{"compound": "K3InI4", "space_group": "Cmmm", "method": "r²SCAN+rVV10 shifted to the HSE06 gap", "long-wavelength refractive index": 1.91, "high-frequency dielectric constant": 3.66, "refractive index at 589 nm": 1.99, "zero-frequency electronic birefringence Δn(0)": 0.001, "double refraction for 589 nm light": 0.001, "νd": 15}
{"compound": "Zr2I3Br3", "space_group": "#189", "method": "r²SCAN+rVV10 shifted to the HSE06 gap", "long-wavelength refractive index": 2.74, "high-frequency dielectric constant": 7.49, "zero-frequency electronic birefringence Δn(0)": 1.484, "double refraction for 589 nm light": 1.226, "direct absorption onset at α = 1 μm⁻¹ [eV]": 1.30, "theoretical E_onset − Eg [eV]": 0.45}
{"compound": "CdLiSbF6", "space_group": "#149", "method": "r²SCAN shifted to the HSE06 gap", "long-wavelength refractive index": 1.68, "high-frequency dielectric constant": 2.83, "refractive index at 589 nm": 1.72, "zero-frequency electronic birefringence Δn(0)": 0.003, "double refraction for 589 nm light": 0.003, "νd": 28}
{"compound": "cadmium telluride (CdTe)", "space_group": "#87", "method": "r²SCAN+rVV10 shifted to the HSE06 gap", "long-wavelength refractive index": 2.51, "high-frequency dielectric constant": 6.29, "refractive index at 589 nm": 2.92, "zero-frequency electronic birefringence Δn(0)": 0.004, "double refraction for 589 nm light": 0.187, "direct absorption onset at α = 1 μm⁻¹ [eV]": 1.80, "experiment": "CdTe (F-43m): electronic permittivity 7.1; CdTe (zincblende, F-43m): refractive index 2.6 (infrared)"}
{"compound": "FeK2S2F", "space_group": "#164", "method": "r²SCAN shifted to the HSE06 gap", "long-wavelength refractive index": 2.42, "high-frequency dielectric constant": 5.87, "refractive index at 589 nm": 3.91, "zero-frequency electronic birefringence Δn(0)": 0.522, "double refraction for 589 nm light": 2.269, "direct absorption onset at α = 1 μm⁻¹ [eV]": 2.02}
{"compound": "Hg3Te2Cl2", "space_group": "#199", "method": "r²SCAN+rVV10 shifted to the HSE06 gap", "long-wavelength refractive index": 2.63, "high-frequency dielectric constant": 6.91, "refractive index at 589 nm": 2.88, "νd": 7.5, "direct absorption onset at α = 1 μm⁻¹ [eV]": 2.94, "theoretical E_onset − Eg [eV]": 0.16, "experiment": "refractive index 2.68 (at 700 nm, measured dispersion)"}
{"compound": "C10H20N4O4S", "space_group": "P-1", "method": "r²SCAN+rVV10 shifted to the HSE06 gap", "long-wavelength refractive index": 1.68, "high-frequency dielectric constant": 2.83, "refractive index at 589 nm": 1.71, "zero-frequency electronic birefringence Δn(0)": 0.237, "double refraction for 589 nm light": 0.262, "νd": 34}
{"compound": "Zr2US6", "space_group": "#162", "method": "r²SCAN+rVV10 shifted to the HSE06 gap", "long-wavelength refractive index": 2.69, "high-frequency dielectric constant": 7.24, "refractive index at 589 nm": 3.38, "zero-frequency electronic birefringence Δn(0)": 0.613, "double refraction for 589 nm light": 1.787, "direct absorption onset at α = 1 μm⁻¹ [eV]": 1.96}
{"compound": "Au2Cs2P2S6", "space_group": "#12", "method": "r²SCAN+rVV10 shifted to the HSE06 gap", "long-wavelength refractive index": 2.23, "high-frequency dielectric constant": 4.96, "refractive index at 589 nm": 2.33, "zero-frequency electronic birefringence Δn(0)": 0.136, "double refraction for 589 nm light": 0.160, "direct absorption onset at α = 1 μm⁻¹ [eV]": 3.19}
{"compound": "NpNiCl6", "space_group": "#162", "method": "r²SCAN+U+rVV10 shifted to the HSE06 gap", "long-wavelength refractive index": 1.84, "high-frequency dielectric constant": 3.37, "refractive index at 589 nm": 1.88, "zero-frequency electronic birefringence Δn(0)": 0.137, "double refraction for 589 nm light": 0.154, "νd": 29}
{"compound": "FeCuRaF7", "space_group": "#5", "method": "r²SCAN+U shifted to the HSE06 gap", "long-wavelength refractive index": 1.55, "high-frequency dielectric constant": 2.41, "refractive index at 589 nm": 1.57, "zero-frequency electronic birefringence Δn(0)": 0.024, "double refraction for 589 nm light": 0.026, "νd": 64}
{"compound": "lithium peroxide (Li2O2)", "space_group": "#136", "method": "r²SCAN shifted to the HSE06 gap", "long-wavelength refractive index": 1.55, "high-frequency dielectric constant": 2.40, "refractive index at 589 nm": 1.56, "zero-frequency electronic birefringence Δn(0)": 0.168, "double refraction for 589 nm light": 0.176, "νd": 58}
{"compound": "CsHgScCl6", "space_group": "P312", "method": "r²SCAN+rVV10 shifted to the HSE06 gap", "long-wavelength refractive index": 1.73, "high-frequency dielectric constant": 3.01, "refractive index at 589 nm": 1.77, "zero-frequency electronic birefringence Δn(0)": 0.030, "double refraction for 589 nm light": 0.039, "νd": 25}
{"compound": "FrIF4", "space_group": "#140", "method": "r²SCAN shifted to the HSE06 gap", "long-wavelength refractive index": 1.58, "high-frequency dielectric constant": 2.50, "refractive index at 589 nm": 1.60, "zero-frequency electronic birefringence Δn(0)": 0.102, "double refraction for 589 nm light": 0.110, "νd": 38}
{"compound": "Sr2BaGe3S9", "space_group": "#2", "method": "r²SCAN+rVV10 shifted to the HSE06 gap", "long-wavelength refractive index": 2.22, "high-frequency dielectric constant": 4.95, "refractive index at 589 nm": 2.32, "zero-frequency electronic birefringence Δn(0)": 0.042, "double refraction for 589 nm light": 0.052, "νd": 17}
{"compound": "MgNa3K3Br8", "space_group": "#166", "method": "r²SCAN+rVV10 shifted to the HSE06 gap", "long-wavelength refractive index": 1.65, "high-frequency dielectric constant": 2.73, "refractive index at 589 nm": 1.68, "zero-frequency electronic birefringence Δn(0)": 0.006, "double refraction for 589 nm light": 0.006, "νd": 38}
{"compound": "LaCsTeBr2", "space_group": "#63", "method": "r²SCAN shifted to the HSE06 gap+SOC", "long-wavelength refractive index": 2.10, "high-frequency dielectric constant": 4.42, "refractive index at 589 nm": 2.17, "zero-frequency electronic birefringence Δn(0)": 0.221, "double refraction for 589 nm light": 0.230, "direct absorption onset at α = 1 μm⁻¹ [eV]": 1.62}
{"compound": "Mg5P8", "space_group": "#12", "method": "r²SCAN shifted to the HSE06 gap", "long-wavelength refractive index": 3.20, "high-frequency dielectric constant": 10.3, "refractive index at 589 nm": 3.75, "zero-frequency electronic birefringence Δn(0)": 0.230, "double refraction for 589 nm light": 0.306, "direct absorption onset at α = 1 μm⁻¹ [eV]": 2.13}
{"compound": "LaAg(SeO4)2", "space_group": "P-1", "method": "r²SCAN shifted to the HSE06 gap", "long-wavelength refractive index": 1.80, "high-frequency dielectric constant": 3.25, "refractive index at 589 nm": 1.83, "zero-frequency electronic birefringence Δn(0)": 0.050, "double refraction for 589 nm light": 0.052, "νd": 46}
{"compound": "SnGe2F8", "space_group": "#12", "method": "r²SCAN+rVV10 shifted to the HSE06 gap", "long-wavelength refractive index": 1.65, "high-frequency dielectric constant": 2.72, "refractive index at 589 nm": 1.68, "zero-frequency electronic birefringence Δn(0)": 0.071, "double refraction for 589 nm light": 0.083, "νd": 30}
{"compound": "C8H4Br6", "space_group": "#15", "method": "r²SCAN+rVV10 shifted to the HSE06 gap", "long-wavelength refractive index": 1.92, "high-frequency dielectric constant": 3.67, "refractive index at 589 nm": 1.97, "zero-frequency electronic birefringence Δn(0)": 0.090, "double refraction for 589 nm light": 0.109, "νd": 22}
{"compound": "Sn2TlSbO8", "space_group": "#65", "method": "r²SCAN shifted to the HSE06 gap", "long-wavelength refractive index": 2.04, "high-frequency dielectric constant": 4.16, "refractive index at 589 nm": 2.11, "zero-frequency electronic birefringence Δn(0)": 0.089, "double refraction for 589 nm light": 0.080, "direct absorption onset at α = 1 μm⁻¹ [eV]": 2.84}
{"compound": "Rb2TiF6", "space_group": "P63mc", "method": "r²SCAN shifted to the HSE06 gap", "long-wavelength refractive index": 1.51, "high-frequency dielectric constant": 2.27, "refractive index at 589 nm": 1.52, "zero-frequency electronic birefringence Δn(0)": 0.009, "double refraction for 589 nm light": 0.009, "νd": 61}
{"compound": "SnZrNiS3", "space_group": "#11", "method": "r²SCAN+rVV10 shifted to the HSE06 gap", "long-wavelength refractive index": 3.59, "high-frequency dielectric constant": 12.9, "refractive index at 589 nm": 4.44, "zero-frequency electronic birefringence Δn(0)": 0.536, "double refraction for 589 nm light": 1.539, "direct absorption onset at α = 1 μm⁻¹ [eV]": 1.14}